| Crystal | Symmetry | System | expt. | Functional | Cell volume per atom [Å3/atom] |
|---|---|---|---|---|---|
| Hf3Sn2C2 | P-3m1 | - | - | DFT (PBEsol) | 16.9 |
| Sn3Te2Se | No. 164 | - | - | r²SCAN+rVV10 | 29.9 |
| NaIrSn2 | No. 63 | - | - | rev-vdW-DF2 | 21.7 |
| Ba2SrCa2Si2N6 | C2/c | - | - | r2SCAN meta-GGA | 16.6 |
| Th3ScAl8 | No. 191 | - | - | r2SCAN meta-GGA | 22.7 |
| Ga7GeTcSi7O28 | P1 | - | - | r2SCAN meta-GGA | 11.2 |
| Ca2HfO3 | No. 194 | - | - | r2SCAN meta-GGA | 12.7 |
| ScSbO3 | No. 160 | - | - | HSE06 hybrid DFT | 14.8 |
| Mg4PoSe3 | No. 31 | - | - | r²SCAN+rVV10 | 28.3 |
| Al8SnO14 | C2/m | - | - | r2SCAN meta-GGA | 10.0 |
| PtSeCl | No. 59 | - | - | rev-vdW-DF2 | 22.3 |
| NaYIr4Si4 | P4/mmm | - | - | r2SCAN meta-GGA | 16.4 |
| BaLu2Te4 | No. 62 | - | volume = 33.78 Å³/atom (293 K, diffraction) | HSEsol | 33.4 |
| YScCu2Zn2P4 | No. 156 | - | - | r2SCAN meta-GGA | 17.0 |
| AuSbO4 | No. 10 | - | - | r²SCAN+rVV10 | 13.3 |
| TaW2Si6 | No. 21 | - | - | r²SCAN+rVV10 | 13.6 |
| MnCrN2 | P4/mmm | - | - | r2SCAN meta-GGA | 9.1 |
| MgW6O12 | No. 148 | - | - | r2SCAN meta-GGA | 11.9 |
| TaNbC | No. 29 | - | - | r2SCAN meta-GGA | 13.9 |
| Zr3AlN | No. 63 | - | - | r2SCAN meta-GGA | 17.5 |
| Cu2O | No. 67 | - | Cu2O (Pn-3m): volume = 12.97 Å³/atom (diffraction) | r²SCAN+U+rVV10 | 12.9 |
| CeNbC2 | No. 62 | - | - | r2SCAN meta-GGA | 14.4 |
| Ta5GaSi3 | No. 62 | - | - | r2SCAN meta-GGA | 15.8 |
| NaPd4Si4 | I422 | - | - | r2SCAN meta-GGA | 17.4 |
| WPtAg | P4/nmm | no spin | - | r2SCAN meta-GGA | 16.0 |
| HfNiAs | P-6m2 | no spin | - | r2SCAN meta-GGA | 15.5 |
| PbMg4Zn14Sn3Te2O32 | No. 5 | - | - | r2SCAN meta-GGA | 11.4 |
| Ba16GdSc15O40 | No. 1 | - | - | r2SCAN meta-GGA | 15.9 |
| VNi | No. 123 | - | - | OFR2 | 11.5 |
| Hf12C8As5 | P-6m2 | - | - | r2SCAN meta-GGA | 14.9 |
| MnSi2 | Cmce | - | - | r2SCAN meta-GGA | 13.0 |
| CdSnO3 | No. 161 | - | - | r2SCAN meta-GGA | 12.4 |